Simulation summary

* Hf2NbMoN4 in P3m1: DFT (PBE) density of states within about 0.2 eV of the Fermi energy 0.483 states/eV per atom
* MnPtCo2Ni4 in Pmm2, lattice fixed to that of MnFeCo2Ni4: AM05 density of states within about 0.2 eV of the Fermi energy 1.561 states/eV per atom, spin polarization near the Fermi level 1.73 %, largest local magnetic moment (spin contribution) 1.991 Bohr magnetons
* Pb2ZrNbO6 in P4/mmm, at 10 GPa: DFT (PBEsol) density of states within about 0.2 eV of the Fermi energy 0.336 states/eV per atom
* CsB3C5 in Amm2: WC density of states within about 0.2 eV of the Fermi energy 0.184 states/eV per atom
* Ta2NbC3 in I4/mmm, sheared by +4.5% between the [100] and [001] axes: DFT (PBE) density of states within about 0.2 eV of the Fermi energy 0.286 states/eV per atom, E_strained − E_unstrained 12.68 meV per atom, stress in shear 7.998 GPa
* RuCoAl2 in Fm-3m: DFT (PBEsol) (remark: doubtful) density of states within about 0.2 eV of the Fermi energy 0.503 states/eV per atom
* HfZrCN in R3m, ε_biax = -0.8% in the (0001) plane: DFT (PBE) density of states within about 0.2 eV of the Fermi energy 0.235 states/eV per atom, average Fermi velocity 8.699 10⁵ m/s
* TaN in P63/mmc, on the lattice of MoN: AM05 density of states within about 0.2 eV of the Fermi energy 0.201 states/eV per atom
* Pt3S2Se4 in P-3m1, -0.75% [11-20] uniaxial strain: optB88-vdW (remark: doubtful) density of states within about 0.2 eV of the Fermi energy 0.159 states/eV per atom
* Fe4CoPt2Ni in Amm2: DFT (PBEsol) density of states within about 0.2 eV of the Fermi energy 1.007 states/eV per atom, spin polarization near the Fermi level -46.28 %, largest local magnetic moment (spin contribution) 2.636 Bohr magnetons
* TiTa3NbC5 in R3m: DFT (PBEsol) density of states within about 0.2 eV of the Fermi energy 0.294 states/eV per atom
* TaPbS2 in P6_3/mmc: DFT (r2SCAN) density of states within about 0.2 eV of the Fermi energy 0.308 states/eV per atom
* C1b NiMnSb, at 20 GPa: DFT (PBEsol) density of states within about 0.2 eV of the Fermi energy 0.320 states/eV per atom, average Fermi velocity 6.784 10⁵ m/s, spin polarization near the Fermi level 36.96 %, largest local magnetic moment (spin contribution) 3.445 Bohr magnetons, Drude plasma energy ħω_p averaged over directions 5.745 eV, direction-averaged ρλ 12.69 10⁻¹⁶ Ω m² [experiment: NiMnSb (F-43m): plasma energy = 4.46 eV (film, 300 K, IR reflectance); NiMnSb (half-Heusler, F-43m) at ambient pressure: ordered moment = 3.85 μB (for Mn, spin moment only, XMCD sum rules)]
* W6Ag in Fmmm, +1.6% biaxial strain in the (100) plane, other dimensions held: DFT (PBE) density of states within about 0.2 eV of the Fermi energy 0.556 states/eV per atom, mean in-plane normal stress in the tension-positive convention 7.999 GPa
* ordered Ta0.5Nb0.5Al3 in Cmmm: DFT-LDA density of states within about 0.2 eV of the Fermi energy 0.137 states/eV per atom
* MoReS4 in P-6m2: DFT (PBE) density of states within about 0.2 eV of the Fermi energy 0.602 states/eV per atom